DFT results

| formula | space group | system | measured | functional | remark | result |
|---|---|---|---|---|---|---|
| hexagonal Sn6Mn6Zr | P6/mmm | - | - | r2SCAN | - | ratio of the second-largest to the largest principal plasma energy 1; solar absorption efficiency of a flat surface 42 %; visible light transmission (VLT) at 200 nm film thickness 0.00 %; −Re(ε)/Im(ε) at a wavelength of 555 nm 0.00; 555 nm reflectivity 55 %; polarization-dependent reflectance difference (555 nm) 1 points |
| Nd2Co2In | P4/mbm | (100) surface | - | r2SCAN | - | E_surf 1.14 J m⁻² |
| orthorhombic InLa2Te | Cmcm | (111) facet | - | r2SCAN+rVV10 | - | workfunction 3.19 eV |
| IrSbSe4 | P-1 | temperature: 300 | - | r2SCAN+rVV10 | - | lattice thermal conductivity along [001] at room temperature obtained by solving the BTE with r2SCAN force constants 2.05 W/m-K |
| rhombohedral Lu2SiI2 | R-3m | - | - | r2SCAN+D4 | - | modulus of elasticity in shear 16 GPa; Young's modulus 40 GPa |
| triclinic CrKO3F | P1 | - | - | the Bethe-Salpeter equation for an X-ray absorption spectrum (on r2SCAN's bands) | at one of O's 6 sites | BSE absorption cross-section at the first O K-edge peak 2.94 Mb |
| tetragonal AuRh2Zr | P4/mmm | - | - | r2SCAN | - | modulus of elasticity in shear 99 GPa; Young's modulus 256 GPa |
| Rb3AuSn4 | Pmmn | - | - | r2SCAN+rVV10 | - | net spin moment 0.00 μ_B/atom |
| monoclinic GeAs | - | - | - | r2SCAN+rVV10 | - | lattice thermal conductivity along the most conductive direction at room temperature (BTE, r2SCAN) 29.38 W/m-K |
| Ba2In2Se5 | Pbca | (100) surface | - | r2SCAN+rVV10 | - | E_surf 0.50 J m⁻² |
| monoclinic NbZr5C6 | C2/m | (10-1) facet | - | r2SCAN | - | E_surf 1.62 J m⁻² |
| orthorhombic Ca3SrO4 | Cmmm | - | - | HSE06 | - | calculated Eg (direct) 5.09 eV; mass density 3.86 g/cm3; energy relative to the most stable decomposition products 27 meV/atom |
| monoclinic SrLiB3S6 | Cc | - | - | r2SCAN+rVV10 | - | phonon energy at which the cumulative ionic screening reaches 90% of its total 116 meV |
| tetragonal AlIn3P4 | I-42m | temperature: 300 | - | derived from AMSET without the carriers' screening of phonons (r2SCAN's bands fitted to HSE06's, with spin-orbit coupling), and from the phonons' Boltzmann equation (r2SCAN+rVV10) | - | dimensionless figure of merit at 900 K, optimized over hole concentration, with the phonon thermal conductivity scaled from 300 K 0.375 |
| monoclinic HfTeO5 | C2/c | start: r²SCAN, carriers: electrons | - | G₀W₀@r2SCAN, with spin-orbit coupling where it matters, averaged at 300 K, over all directions | - | G0W0 avg. electron mass m* 0.56 m0 |
| BaBi2O5 | Cmcm | - | - | r2SCAN | only rough, in a semimetal | ratio of the second-largest to the largest principal plasma energy 0.45 |
| rhombohedral GaSc3S6 | R3 | temperature: 300, mass of: Ga, mass: 114.8 | - | Boltzmann equation in r2SCAN, with Ga's mass set to 114.8 | - | directionally averaged κL at room temperature from the r2SCAN phonon BTE with one element's mass altered 1.21 W/m-K; lattice thermal conductivity along the most conductive direction at room temperature (BTE, r2SCAN, atomic mass of one element changed) 1.28 W/m-K; r2SCAN BTE phonon thermal conductivity κph in the direction of poorest heat conduction at room temperature, with one element assigned a different mass 1.17 W/m-K; κL,max/κL,min at room temperature (r²SCAN, BTE, mass of one element modified) 1.10; isotopically pure average lattice thermal conductivity at room temperature (r2SCAN, BTE, one element's mass changed) 1.21 W/m-K; mean fractional linewidth ⟨Γ/ω⟩ at room temperature from the phonon BTE (r2SCAN, one element assigned a different mass) 5.14 % |
| tetragonal BeZn3Te4 | I-42m | temperature: 300 | - | derived from AMSET without the carriers' screening of phonons (r2SCAN's bands fitted to HSE06's, with spin-orbit coupling), and from the phonons' Boltzmann equation (r2SCAN+rVV10) | - | dimensionless figure of merit at 900 K, optimized over hole concentration, with the phonon thermal conductivity scaled from 300 K 0.335 |
| CsYHgSe3 | Cmcm | - | - | HSEsol | - | E_f -1.45 eV/atom |
| Ruddlesden–Popper Zr2Ba3O7 | - | - | - | r2SCANh | - | net spin moment 0.00 μ_B/atom |
| double perovskite CrMn2SbO6 | - | - | ordered moment 4.8 μB (for Mn, 2 K, neutron powder diffraction) | r2SCAN | - | highest magnetic moment on any atom 4.15 μ_B; saturation magnetic polarisation Js 0.00 T; energy of the lowest non-ferromagnetic order relative to the ferromagnetic state -33 meV per magnetic atom |
| Ta2S3 | P21/m | - | - | r2SCAN+rVV10 | - | bulk elastic modulus 106 GPa |
| ilmenite-type LiAsO3 | - | (0001) facet | - | r2SCAN+rVV10 | - | E_surf 0.45 J m⁻² |
| orthorhombic Sc4As3S | Cmmm | - | - | r2SCAN | - | bandwidth of hyperbolic dispersion 0.00 eV; chroma √(a*² + b*²) 3; lightness in CIE L*a*b* colour space 67; redness (a*) -2; b* color value (+ yellow, − blue) -1; minimum plasma frequency over polarization directions 3.92 eV |